Simulation summary

compound  space group  case  experiment  theory  remark  mean atomic volume [A^3/atom]
WTaSe2Te2  #187  -  -  PBE+D3(BJ)  -  22.5
Bi-I  -  -  volume 35.38 Å³/atom (diffraction)  PBE  -  36.9
Sn4Pb4CuAu  #5  -  -  MACE-MPA-0 (machine-learned potential)  -  27.3
Sn2TaS3Se3  #156  at 0.5 GPa  -  PBE+D3(BJ)  -  22.2
Ti2Si3C3Sn2  #156  -  -  rev-vdW-DF2  -  15.4
BN  #42  +2% uniaxial strain along [010]  unstrained BN (F-43m): volume 5.91 Å³/atom (diffraction)  vdW-DF-cx  -  8.9
ZnHgMg2O4  #99  -  -  vdW-DF-cx  doubtful: it relaxed to a cell whose proportions differ from the given one's by over 8%  11.3
AlGa3O6  Pm  -  -  PBEsol  -  10.0
TiSrO3  #38  -  TiSrO3 (Pm-3m): volume 11.85 Å³/atom (diffraction)  rigid-ion Morse (force field)  doubtful  12.1
Pb5C2Ge2Sn  #160  -  -  PBEsol  -  24.8
Cr3Hf2N5  #139  -  -  PET-OMat-S (machine-learned potential)  not the ground state  10.3
HgZnSeTe  #160  -  -  PBE  -  30.1
AgMo  #65  -1.2% biaxial strain in the (010) plane  -  PW91  doubtful: it relaxed to a cell whose proportions differ from the given one's by over 8%  16.3
InCuPI  #24  +1.5% biaxial strain in the (100) plane  -  PET-OMat-S (machine-learned potential)  -  28.1
InScY2N4  #160  at 8 GPa  -  PBEsol  -  12.5
rock-salt TlCl  Fm-3m  -  TlCl (Pm-3m): volume 29.68 Å³/atom (diffraction)  MACE-MPA-0 (machine-learned potential)  -  35.0